DFT results

According to HSE06, antimony replacing iridium in Ba4IrO6 (R-3c) (1 in 4) has a calculated largest spacing between adjacent energy levels near the Fermi level of 2.282 eV, a calculated HOMO-LUMO gap of 0.355 eV, a net μ_spin per cell of 2 μ_B and a largest on-site spin moment of 1.018 μ_B.

At the LDA level, palladium replacing silicon in S2Si (P21/c) (1 in 12) shows a calculated largest spacing between adjacent energy levels near the Fermi level of 1.156 eV and a calculated HOMO-LUMO gap of 0.656 eV.

According to HSE06, potassium replacing strontium in Ca2N4SrW (Pmn21) (1 in 4) has a calculated largest spacing between adjacent energy levels near the Fermi level of 3.169 eV, a calculated HOMO-LUMO gap of 0.419 eV, a net μ_spin per cell of 1 μ_B and a largest on-site spin moment of 0.365 μ_B.

According to PBE0, ordered In0.5Ga2.5NAs2 (Pm) (remark: doubtful) has a calculated largest spacing between adjacent energy levels near the Fermi level of 0.203 eV and a calculated HOMO-LUMO gap of 0.203 eV.

According to HSE06, phosphorus replacing zinc (site 1 of 2) in α-O8V2Zn3 (1 in 6) has a calculated largest spacing between adjacent energy levels near the Fermi level of 1.069 eV, a calculated HOMO-LUMO gap of 0.000 eV, a net μ_spin per cell of 3 μ_B and a largest on-site spin moment of 1.448 μ_B. When undoped O8V2Zn3 (Cmce) is measured, the band gap is 2.96 eV (powder, UV-vis absorption edge with integrating sphere).

According to HSE06+D3(BJ), hexagonal In2S4Zn (P-3m1) (remark: doubtful: the run may have ended in a false, metastable or unconverged electronic or spin state) has a calculated largest spacing between adjacent energy levels near the Fermi level of 1.044 eV and a calculated HOMO-LUMO gap of 1.044 eV. In experiments on In2S4Zn (phase not stated), the band gap is 2.6 eV (single crystal, photoelectric measurements).

According to HSE06, a neutral As vacancy (site 3 of 3) in In5Ga2P4As3 (Cm) (42-atom cell) has a calculated largest spacing between adjacent energy levels near the Fermi level of 0.241 eV and a calculated HOMO-LUMO gap of 0.000 eV.

According to HSE06, chlorine replacing sulfur in AlCuSTe (I212121) (1 in 8) has a calculated largest spacing between adjacent energy levels near the Fermi level of 1.834 eV and a calculated HOMO-LUMO gap of 0.000 eV.

At the HSE06 level, rhenium replacing bismuth in tetragonal zircon BiO4V (1 in 6) shows a calculated largest spacing between adjacent energy levels near the Fermi level of 1.144 eV, a calculated HOMO-LUMO gap of 0.720 eV, a net μ_spin per cell of 2 μ_B and a largest on-site spin moment of 1.922 μ_B.

According to DD-RSH-CAM, wurtzite GaP (P63mc) has a calculated largest spacing between adjacent energy levels near the Fermi level of 2.235 eV and a calculated HOMO-LUMO gap of 2.235 eV. In the lab, GaP (wurtzite, P63mc) shows a band gap of 2.13 eV (nanostructure, 4 K).

At the r²SCAN+D3(BJ)-ATM level, zinc replacing aluminum in ordered In0.25Ga0.25Al0.5P (I-42m) (1 in 16) shows a calculated largest spacing between adjacent energy levels near the Fermi level of 1.892 eV and a calculated HOMO-LUMO gap of 0.000 eV.

At the CAM-B3LYP level, germanium replacing sulfur in cinnabar (HgS) (P3221) (1 in 12) (remark: doubtful) shows a calculated largest spacing between adjacent energy levels near the Fermi level of 3.848 eV. When undoped HgS (hexagonal, P3121) is measured, the band gap is 2.0 eV (300 K).

According to HSE06, arsenic replacing oxygen in rhombohedral CuO2Sc (3.85% As) has a calculated largest spacing between adjacent energy levels near the Fermi level of 1.637 eV, a calculated HOMO-LUMO gap of 0.888 eV, a net μ_spin per cell of 1 μ_B and a largest on-site spin moment of 0.281 μ_B. In experiments on undoped CuO2Sc (3-layer polytype, R-3m), the optical gap is 3.88 eV (powder, UV-vis absorption spectra).

At the PBEsol level, a neutral oxygen vacancy defect (3-fold site) in IrLi2Na2O4 (C2/m) (27-atom cell) shows a calculated largest spacing between adjacent energy levels near the Fermi level of 0.659 eV and a calculated HOMO-LUMO gap of 0.000 eV.

At the r²SCAN+D3(BJ) level, aluminum replacing indium in monoclinic InO4Ta (1 in 8) shows a calculated largest spacing between adjacent energy levels near the Fermi level of 4.293 eV and a calculated HOMO-LUMO gap of 4.293 eV.

At the r²SCAN50 level, a neutral carbon-on-nitrogen antisite defect in AgCNO (R-3) (24-atom cell) (remark: doubtful) shows a calculated largest spacing between adjacent energy levels near the Fermi level of 4.625 eV.